Li6Ho(BO3)3 (P21/c): theory against experiment

Volume: calculated: r2SCAN 9.76 Å³/atom | expt.: 9.96 Å³/atom (diffraction)